DFT results

| Compound | Space group | Case | experiment | Functional | Remark | Result |
|---|---|---|---|---|---|---|
| ordered Cd$_{0.5}$Zn$_{0.5}$Se | P3m1, No. 156 | - | - | PBE | doubtful: it includes the strain energy of another functional's geometry | formation energy -0.6 eV/atom |
| AuSn | Cmcm, No. 63 | neutral Au-on-Sn antisite (AuSn), 32-atom supercell at -1.5% (11$\bar{2}$0) epitaxial strain | - | PBEsol | - | density of states within about 0.4 eV of the Fermi level 0.363 states/eV per atom |
| SeTeW | P6$_{3}$mc, No. 186 | atomically thin sheet, 3L | - | CHGNet 0.3.0+D3(BJ) (machine-learned potential) | - | cleavage energy 0.6 J/m2 |
| HfN$_{4}$TiZr$_{2}$ | Pmm2, No. 25 | substitutional Bi impurity at the Zr site (BiZr) (site 2 of 2), doped with 25% bismuth | - | PBE | - | lattice constant a 3.253 Å; lattice constant b 4.575 Å; lattice constant c 6.490 Å; mean distance from the doped site to its 6 nearest neighbours 2.401 Å; change in volume per atom 5.375 % |
| CeAgSb2 | P4/nmm | (100) surface, 8.7 Å film | - | PBEsol | doubtful | density of states within about 0.2 eV of the Fermi level 1.498 states/eV per atom; spin polarisation near the Fermi level 56.85 % |
| RuNi | R-3m | (10-10) surface, 3.7 Å film | - | r2SCAN | doubtful: it includes the strain energy of another functional's geometry | surface energy 2.8 J/m2 |
| AlIn3N4 | P-43m | - | - | SevenNet-l3i5 (machine-learned potential) | - | shear modulus (Hill average) 59.73 GPa; Young's modulus (Hill average) 157.3 GPa; energy of mixing from InN and AlN in the F-43m structure 29.79 meV/atom; Poisson's ratio (Hill average) 0.317; Vickers hardness (empirical estimate) 9.019 GPa; longitudinal speed of sound in a polycrystal 6.043 km/s |
| thortveitite-type O$_{7}$Si$_{2}$Y$_{2}$ | - | neutral Y vacancy defect (VY), 33-atom supercell | - | PW91 | - | net spin moment of the cell 3 μB; largest spin moment on one atom 0.343 μB |
| GaInSe$_{3}$ | R3c, No. 161 | substitutional Ge impurity at the Ga site (GeGa), doped with 12.5% germanium | - | LDA | - | density of states within about 0.4 eV of the Fermi level 0.111 states/eV per atom |
| TaNb3N4 | Imm2 | (100) surface, 7.4 Å film | - | PBEsol | - | surface energy 2.9 J/m2 |
| In8SbPAs6 | Cm | - | - | HSE06+D3(BJ) | doubtful: it includes the strain energy of another functional's geometry | energy of mixing from In4PAs3 and In4SbAs3 in the Cm structure 4.841 meV/atom |
| hcp Co | P6$_{3}$/mmc, No. 194 | (0001)-oriented surface, 14.1 Å thick film | - | PBEsol | - | density of states within about 0.2 eV of the Fermi level 0.902 states/eV per atom; spin polarisation near the Fermi level -64.84 %; largest spin moment on one atom 1.788 μB |
| Al$_{4}$GeO$_{8}$ | C2/m, No. 12 | (001)-oriented surface, 15.2 Å thick film | - | PBE | - | theoretical band gap 1.9 eV |
| ZrTiO4 | Pmc21 | - | ZrTiO4 (alloy, Pbcn): band gap 3.65 eV (diffuse reflectance at room temperature) | HSEsol | - | theoretical widest gap near the Fermi level 4.346 eV; theoretical gap between filled and empty levels 4.346 eV |
| AlN | Fm-3m | - | AlN (P63mc): longitudinal speed of sound 10.4 km/s; AlN (wurtzite, P63mc): transverse speed of sound 6333 m/s, Debye temperature 680 °C | PBEsol | - | longitudinal speed of sound in a polycrystal 11.76 km/s; transverse speed of sound in a polycrystal 7.460 km/s; elastic Debye temperature 1208 K |
| AgCu$_{4}$Ni | Cm, No. 8 | (010)-oriented surface, 5.5 Å thick film | - | PBE | - | work function 4.6 eV |
| CoMoS2Se2 | Cm | - | - | PBE | doubtful: it includes the strain energy of another functional's geometry | formation energy -0.4 eV/atom |
| tetragonal HfO$_{2}$ | - | (100)-oriented surface, 9.0 Å thick film | HfO2 (phase not stated): electron affinity 2.5 eV | PBE+rVV10L | - | electron affinity 2.1 eV |
| LiO$_{4}$Ti$_{2}$ | I4$_{1}$/amd, No. 141 | - | - | PBE | - | density of states within about 0.4 eV of the Fermi level 0.342 states/eV per atom |
| PtNi2 | Immm | - | - | vdW-DF-C09 | - | theoretical band gap 0.0 eV |
| Co$_{2}$GeMn | Fm$\bar{3}$m, No. 225 | - | ordered moment 3.61 μB (for Mn, spin moment, neutron scattering) | PBE | - | density of states within about 0.4 eV of the Fermi level 0.387 states/eV per atom; spin polarisation near the Fermi level 69.73 %; largest spin moment on one atom 3.053 μB |
| SSeZr | Cm, No. 8 | - | - | rVV10 | - | mean spacing of the layers 6.034 Å |
| CoNi$_{2}$Pt$_{3}$ | P4/mmm, No. 123 | - | - | EAM (force field) | - | volume 13 Å³/atom |
| rock-salt PbS | - | (110)-oriented surface, 10.4 Å thick film | - | PBE | doubtful: it includes the strain energy of another functional's geometry | surface energy 0.4 J/m2 |
| As$_{3}$Ga$_{2}$In$_{4}$P$_{3}$ | P1, No. 1 | neutral As-on-P antisite (AsP) (site 3 of 3), pure-element reservoirs, 24-atom supercell | - | LDA | doubtful: it includes the strain energy of another functional's geometry | formation energy -0.1 eV |
| AlAs$_{4}$GaIn$_{2}$ | Cm, No. 8 | (010)-oriented surface, 8.4 Å thick film | - | MS2 | - | electron affinity 3.9 eV |
| Ge$_{2}$Si$_{3}$Sn | P3m1, No. 156 | - | - | PET-OMat-S (machine-learned potential) | - | lowest optical phonon at the zone centre (negative if imaginary) 57.11 cm⁻¹ |
| AlAs$_{4}$BGa$_{2}$ | P3m1, No. 156 | (11$\bar{2}$0)-oriented surface, 3.8 Å thick film | - | r2SCAN | doubtful: it includes the strain energy of another functional's geometry | surface energy 0.4 J/m2 |
| Hf2TaC3 | Immm | - | - | PBE | - | volume 12 Å³/atom |
| HNb | - | (001) thin film, approximately 8 Å thick | - | PBEsol | - | density of states within about 0.2 eV of the Fermi level 0.825 states/eV per atom |
| BrIn | Cmcm, No. 63 | substitutional Te impurity at the Br site (TeBr), 1/12 substitution | undoped BrIn (Cmcm): band gap 2.13 eV (single crystal, 2 K, wavelength-modulated absorption) | vdW-DF-C09 | - | theoretical widest gap near the Fermi level 0.476 eV; theoretical gap between filled and empty levels 0.000 eV |
| MnNiTe2 | R-3m | (11-20) surface, 3.8 Å film | - | PBEsol | doubtful | work function 4.7 eV |